cubic barium titanium oxide (Pm-3m), ε_biax = +2% in the (001) plane, all other strains zero / rigid-ion Morse (force field) (remark: without LO-TO splitting) / top optical phonon: 617 cm-1; vs measured: unstrained BaTiO3 (P4mm): highest zone-centre phonon 515 cm⁻¹ (single crystal, Raman)